When C1 Mo1 U1 (space group R-3m) is calculated with r2SCAN, the formation energy is 0.0 eV per atom.

When Nd1 S3 Ta1 (space group Pma2) is calculated with PBE, the formation energy is -1.6 eV per atom.

When Au4 N4 Ti5 (space group P-3m1) is calculated with r2SCAN (remark: the magnetic order is undecided), the largest atomic moment is 0.18 μB, the magnetisation is 0.05 T, the size of the spin polarisation at Fermi level is 1 % and the lead of parallel spins over the best other order is 0.0 meV per magnetic atom.

We ran r2SCAN on CoTa6C3S6 (space group C2/m) and found that its volume is 15 Å³ per atom.

When Gd1 Na1 S2 (space group R-3m) is calculated with PBE, the largest atomic moment is 6.89 μB, the magnetisation is 0.00 T and the lead of parallel spins over the best other order is -5 meV per magnetic atom. Experiment gives it a saturation moment per atom of 1.8 μB (powder, 0.5 K, SQUID magnetometry).

When Al1 Fe1 La2 O6 (space group R-3) is calculated with r²SCAN+U, the spin polarisation of a current along its best direction is 0.0 %, the largest altermagnetic splitting is 0.00 eV and the mean altermagnetic splitting is 0.000 eV.

When Ag1 Bi1 Li2 (space group F-43m) is calculated with r²SCAN+rVV10, the density is 7.11 g/cm³, the energy above competing phases is 44 meV/atom, the cohesive energy is 2.61 eV/atom and the states at Fermi level is 0.01 per eV per atom.

We ran r2SCAN on β-NaVO3 (space group Pnma) and found that its volume is 14 Å³ per atom. In experiments on it, the volume is 13.85 Å³/atom (diffraction).

We ran r2SCAN on Cu1 Na1 Se1 (space group P63mc) and found that its net magnetic moment is 0.0 μB per atom.

When Cs2ZrF6 (space group R-3m) is calculated with r2SCAN, the net magnetic moment is 0.0 μB per atom.

We ran HSE06 on SrI2 (space group Pnma) and found that its calculated band gap is 4.8 eV.

When Ba2 Cs1 I6 Tl1 (space group R3) is calculated with PBE, the density is 4.00 g/cm³, the energy above competing phases is 12 meV/atom and the cohesive energy is 2.97 eV/atom.